hexagonal cadmium monosulfide by PBEsol → volume 24.7 Å³ per atom [measured: volume 25.12 Å³/atom (diffraction)]
cubic ZrNiCuAl intermetallic [F-43m], biaxially strained by -0.75% in the (001) plane by r²SCAN → density of states within about 0.2 eV of the Fermi level 0.419 states/eV per atom, mean Fermi velocity 3.857 10⁵ m/s, energy relative to the unstrained cell 0.791 meV/atom, mean in-plane stress, positive in tension -1.290 GPa
trigonal GeInSbSe [P3m1] by HSE06+D3(BJ) → energy of formation -0.22 eV per atom
monoclinic LiNb3O8 (lithium triniobate) [Cm], pressure: 8 GPa by PBEsol → static permittivity 23.6 [measured: LiNb3O8 (P21/c) at ambient pressure: static permittivity 34]
hexagonal ordered Ta0.5Nb0.5N [P-62m] by PET-OMAD-S (machine-learned potential) → elastic constant C44 189.1 GPa, Poisson's ratio (Hill average) 0.238, longitudinal speed of sound in a polycrystal 6.950 km/s, transverse speed of sound in a polycrystal 4.077 km/s, elastic Debye temperature 611.6 K
Sb2Te3 [P-3m1] by r2SCAN+rVV10 → volume 33.5 Å³ per atom [measured: Sb2Te3 (R-3m): volume 31.24 Å³/atom (diffraction)]
tetragonal ordered Sr0.5Ca0.5Ag [P4/mmm] by r²SCAN → resistivity times mean free path, ρλ (along c) 11.37 10⁻¹⁶ Ω m²
monoclinic Li2Se3SnSrTe [Cm] by r²SCAN → mean distance from Se to its 3 nearest neighbours 2.590 Å, mean distance from Te to its 3 nearest neighbours 2.783 Å
tetragonal PtPd2Li intermetallic [P4/mmm] by PBEsol → bulk modulus 166 GPa
MoAgNi2 [Pmm2] by HSE06 → density of states within about 0.2 eV of the Fermi level 0.674 states/eV per atom, mean Fermi velocity 3.445 10⁵ m/s
orthorhombic hafnium chromium nitride Hf2CrN3 [Immm] by HSE06 → volume 11.0 Å³ per atom
orthorhombic mercury cadmium zinc selenide HgCdZn2Se4 [Pmm2] by PBEsol (remark: without LO-TO splitting) → top optical phonon 214 cm⁻¹